Computed values

## copper scandium gallium oxide (Cu₂ScGaO₄) (space group P-3m1)
MACE-MPA-0 (machine-learned potential) results
lowest optical phonon at the zone centre (negative if imaginary): 51.15 cm⁻¹

## ordered AlAs₀.₇₅Sb₀.₂₅ (space group Amm2)
GFN1-xTB (tight binding) results
lowest optical phonon at the zone centre (negative if imaginary): -42.33 cm⁻¹

## titanium tantalum nitride (TiTaN₂) (space group P-3m1)
DFT-r2SCAN results
lowest optical phonon at the zone centre (negative if imaginary): 192.3 cm⁻¹

## ordered In₀.₈Ga₀.₂As (space group R3m)
DFT-PBEsol results
lowest optical phonon at the zone centre (negative if imaginary): 31.40 cm⁻¹

## ThNi₄Al₈ intermetallic (space group I4/mmm)
DFT-PBEsol results
lowest optical phonon at the zone centre (negative if imaginary): 94.31 cm⁻¹

## TaMoCuAl₅ intermetallic (space group P4/mmm)
DFT-PBEsol results
lowest optical phonon at the zone centre (negative if imaginary): 73.93 cm⁻¹

## ordered HgSe₀.₅Te₀.₅ (space group P3m1), at the lattice parameters of Cd₂SeTe
DFT-PBE results
lowest optical phonon at the zone centre (negative if imaginary): 16.57 cm⁻¹

## FeCo2NiB4 (space group Amm2)
PET-OMat-S (machine-learned potential) results
lowest optical phonon at the zone centre (negative if imaginary): 171.0 cm⁻¹

## In₂GeSiO₇ (space group Cm)
DFT-PBEsol results
lowest optical phonon at the zone centre (negative if imaginary): 103.9 cm⁻¹

## cubic RbZnF₃, +2.25% shear deformation between [110] and [001]
DFT-PBEsol results
lowest optical phonon at the zone centre (negative if imaginary): 111.8 cm⁻¹
mean electronic relative permittivity: 2.545
long-wavelength refractive index (mean over directions): 1.595
measured: unstrained RbZnF3 (Pm-3m): refractive index 1.508 (powder, at 589 nm, grain immersion)

## platinum nickel germanide (PtNiGe) (space group Pmn2₁)
PET-OMat-S (machine-learned potential) results
lowest optical phonon at the zone centre (negative if imaginary): 43.31 cm⁻¹

## ordered Ga₀.₂₅Al₀.₇₅N (space group P-4m2)
CHGNet 0.3.0 (machine-learned potential) results
lowest optical phonon at the zone centre (negative if imaginary): 154.9 cm⁻¹